Calculated properties

formula; symmetry; method; remark; formation energy per atom [eV per atom]; expt.
monoclinic MgNb2O6 (magnesium niobate); C2/m; RPA@r²SCAN; doubtful: it includes the strain energy of another functional's geometry; -2.83; MgNb2O6 (Pbcn): formation enthalpy = -2576 kJ/mol (powder, DSC heat of reaction of MgO with Nb2O5)
trigonal SrGa2Ge2O8; P-3; DFT (PBEsol); -; -2.04; -
rhombohedral Mg3N2 (magnesium nitride); R-3c; TPSS; doubtful: it includes the strain energy of another functional's geometry; -0.80; Mg3N2 (Ia-3): formation enthalpy = -462 kJ/mol (298 K)
monoclinic TaNO; C2/m; BLYP; -; -2.19; -
rhombohedral NaAgF2; R-3m; PET-MAD-S 1.6+D3(BJ) (machine-learned potential); -; -2.06; -
Cs2CuAuO4; Amm2; MACE-MPA-0+D3(BJ) (machine-learned potential); doubtful: it relaxed to a cell whose proportions differ from the given one's by over 8%; -1.02; -
rhombohedral Sc4Zn3Al; R-3m; DFT (r2SCAN); -; -0.45; -
BSiGeP; Cc; MS-PBEl; -; -0.10; -
hexagonal BaMg7O8; P-6m2; DFT (PBEsol); -; -2.37; -
CaLa2Au; R-3m; MS-PBEl; -; -0.31; -
monoclinic LiO8; C2/m; DFT-LDA; -; -0.66; -
cubic AuMgCuZn; F-43m; hybrid DFT (HSE06); doubtful: it includes the strain energy of another functional's geometry; -0.25; -
orthorhombic Hf2CoN; Cmcm; mBEEF; doubtful: it includes the strain energy of another functional's geometry; -0.97; -
tetragonal Y4AuZn; P4/mmm; WC; -; -0.38; -
monoclinic BaCa2Pb3S6; C2/m; DFT-LDA; doubtful: it includes the strain energy of another functional's geometry; -1.41; -
cubic LiTaOsSn; F-43m; MS2; -; -0.31; -